DFT results

- TaWS3Se, Cl at the S position (Cl_S) (site 1 of 3) in a sheet, site fraction 1/18: r²SCAN+SOC density of states N(E) averaged over approximately EF ± 0.4 eV 0.310 states/eV per atom
- hexagonal Au2InGa2 [P63/mmc], neutral Au vacancy (V_Au), calculated in a cell of 30 atoms: PBEsol+D3(BJ) density of states N(E) averaged over approximately EF ± 0.4 eV 0.371 states/eV per atom
- Si2C [Cm], S substituting for C (site 1 of 4), 1 in 12: HISS density of states N(E) averaged over approximately EF ± 0.4 eV 0.019 states/eV per atom
- orthorhombic PtSi2 [Pnnm], Sn at the Pt position (Sn_Pt), site fraction 1/8: optB88-vdW density of states N(E) averaged over approximately EF ± 0.4 eV 0.281 states/eV per atom
- tetragonal CuO (copper monoxide) [P42/mmc]: HSE06 hybrid DFT density of states N(E) averaged over approximately EF ± 0.4 eV 0.385 states/eV per atom, GH 19.01 GPa, VRH Young's modulus 54.82 GPa, elastic stiffness c11 195.7 GPa, elastic stiffness c12 108.4 GPa, elastic stiffness c13 127.0 GPa [observed: CuO (C2/c): shear modulus = 47 GPa (polycrystal, measured elastic data extrapolated to full density), Young's modulus = 125 GPa (polycrystal, measured elastic data extrapolated to full density)]
- Ta3Mo2 [R-3m], Zr substituting for Ta (next to 7 Mo and 7 Ta), 1 in 21: r²SCAN+D3(BJ)-ATM density of states N(E) averaged over approximately EF ± 0.4 eV 0.750 states/eV per atom
- tetragonal Sc2Pt3CuSi4 [P-4m2], neutral antisite Sc on the Pt sublattice (Sc_Pt) (5-fold site), calculated in a cell of 40 atoms: DFT (PBEsol) density of states N(E) averaged over approximately EF ± 0.4 eV 0.447 states/eV per atom
- hexagonal MoVSe2Te2 [P-6m2]: DFT-LDA density of states N(E) averaged over approximately EF ± 0.4 eV 0.527 states/eV per atom, spin polarization P close to the Fermi level -18.33 %, largest local magnetic moment (spin contribution) 0.843 μB
- Zr5C3N2 [C2/m], Mo substituting for Zr (site 3 of 3), 1 in 15: DFT (PBEsol) density of states N(E) averaged over approximately EF ± 0.4 eV 0.261 states/eV per atom
- tetragonal Zr4CuP [P4/mcc], B at the P position (B_P), site fraction 1/4: r2SCAN meta-GGA density of states N(E) averaged over approximately EF ± 0.4 eV 0.887 states/eV per atom
- monoclinic HfTiSe4 [P2/m]: MS-PBEl density of states N(E) averaged over approximately EF ± 0.4 eV 0.180 states/eV per atom
- tetragonal La2FeZnC [P4/mmm], Ga at the Zn position (Ga_Zn), 25% Ga doping: DFT (PBEsol) (remark: doubtful) density of states N(E) averaged over approximately EF ± 0.4 eV 0.701 states/eV per atom, net μ_spin per cell 0.084 μB, largest local magnetic moment (spin contribution) 1.158 μB
- LaRuRhAs2 [I-4m2], neutral La vacancy, 25-atom cell: r²SCAN-L density of states N(E) averaged over approximately EF ± 0.4 eV 0.527 states/eV per atom
- cubic Ba3InO [Pm-3m], N at the O position (N_O), 25% N doping: r²SCAN+D3(BJ)-ATM density of states N(E) averaged over approximately EF ± 0.4 eV 0.761 states/eV per atom
- monoclinic TiCoNi2Si2 [P21/m]: HSE06 hybrid DFT density of states N(E) averaged over approximately EF ± 0.4 eV 0.401 states/eV per atom
- orthorhombic Y3Co2Al9 [Immm]: TM density of states N(E) averaged over approximately EF ± 0.4 eV 0.428 states/eV per atom
- orthorhombic Ti2TaNbAl10Hg2 [Pmm2], near configuration: mBEEF density of states N(E) averaged over approximately EF ± 0.4 eV 0.483 states/eV per atom
- CaNi2O5 [Cmcm]: DFT-LDA (remark: not the ground state) density of states N(E) averaged over approximately EF ± 0.4 eV 0.700 states/eV per atom, spin polarization P close to the Fermi level -19.93 %, largest local magnetic moment (spin contribution) 0.505 μB
- hexagonal LaPt6Ge3Si [P-6m2], Au at the Pt position (Au_Pt) (11-fold site), site fraction 1/18: BEEF-vdW density of states N(E) averaged over approximately EF ± 0.4 eV 0.449 states/eV per atom
- orthorhombic CuCN2 (copper(II) cyanamide) [Cmcm], (1 0 0) slab, 5.9 Å thick: DFT (PBEsol) (remark: doubtful: the cells may differ in a second way, such as a distortion that only some of them made, so their differences needn't come from the stated change) density of states N(E) averaged over approximately EF ± 0.4 eV 0.262 states/eV per atom
- L12 TiAl3 [Pm-3m]: WC density of states N(E) averaged over approximately EF ± 0.4 eV 0.557 states/eV per atom
- tetragonal Mg6InSn [P4/mmm]: DFT (PBEsol) (remark: doubtful) density of states N(E) averaged over approximately EF ± 0.4 eV 0.432 states/eV per atom
- tetragonal YNb2Pd9 [P4/mmm], neutral Pd vacancy (V_Pd) (site 2 of 4), calculated in a cell of 24 atoms: HISS density of states N(E) averaged over approximately EF ± 0.4 eV 0.433 states/eV per atom
- tetragonal CaRhN [P4/mmm], C at the N position (C_N), site fraction 1/8: DFT (PBEsol) density of states N(E) averaged over approximately EF ± 0.4 eV 0.458 states/eV per atom